crystal  space group  case  functional  remark  maximum zone-center phonon frequency (no LO-TO splitting) [cm-1]  experimental value
15R-silicon carbide  -  biaxial ε∥ = -1.2%, (0001) plane  GGA-PBEsol  without LO-TO splitting  934  unstrained SiC (15R, R3m): highest zone-centre phonon 965 cm⁻¹ (Raman)
YTaO4  Cmmm  -  SevenNet-0 (machine-learned potential)  without LO-TO splitting  771  YTaO4 (M fergusonite (monoclinic)): highest zone-centre phonon 825 cm⁻¹ (Raman-active modes only, Raman spectroscopy)
WMoS₂Se₂  P3m1  biaxial ε∥ = +1%, (0001) plane  GFN1-xTB (tight binding)  without LO-TO splitting  414  -
calcium zirconate (CaZrO₃)  P4mm  -  SevenNet-0 (machine-learned potential)  without LO-TO splitting  590  -
CaF2-type nickel disilicide  -  -  RPBE  without LO-TO splitting  307  -
AlGaN2  P3m1  -  GGA-PBE  without LO-TO splitting  684  -
cubic perovskite barium zirconate  -  -  GGA-PBE  without LO-TO splitting  470  highest zone-centre phonon 516 cm⁻¹ (cubic perovskite, single crystal, infrared reflectivity with Kramers-Kronig analysis)
rhombohedral aluminum carbide  R3̄m  biaxial ε∥ = -1.5%, (0001) plane  GGA-PBEsol  without LO-TO splitting  854  unstrained Al4C3 (R-3m): highest zone-centre phonon 864.4 cm⁻¹ (powder, Raman)
MgGeN2  R3m  +0.8% biaxial strain in the (0001) plane  MACE-MPA-0+D3(BJ) (machine-learned potential)  without LO-TO splitting  795  -
GaSbSe₂Te  -  isolated sheet  PET-OMat-S+D3(BJ) (machine-learned potential)  without LO-TO splitting  219  -
ordered Sn₀.₁Si₀.₄Ge₀.₅  I4̄m2  (001)-plane biaxial strain: -3.6%, cell clamped out of plane  GFN1-xTB (tight binding)  without LO-TO splitting  399  -
wurtzite InN  P63mc  +2.25% shear strain between [11-20] and [0001]  GGA-PBEsol  without LO-TO splitting  561  InN (F-43m): highest zone-centre phonon 457 cm⁻¹ (film, Raman scattering)
TaW₂  Fmmm  biaxial ε∥ = +1.2%, (001) plane  GGA-PBE  without LO-TO splitting  188  -
rock-salt sodium chloride  -  +2% [001] uniaxial strain, lateral dimensions fixed  LDA  doubtful; without LO-TO splitting  201  NaCl (Fm-3m): highest zone-centre phonon 164 cm⁻¹ (film, far-infrared transmission)
alpha-gallium  -  uniaxial [010] strain of -0.8%  GGA-PBEsol  without LO-TO splitting  240  unstrained Ga (Cmce): highest zone-centre phonon 246 cm⁻¹ (Raman scattering)
ZrCr₄N₅  I4/mmm  -  PET-OMat-S (machine-learned potential)  without LO-TO splitting  611  -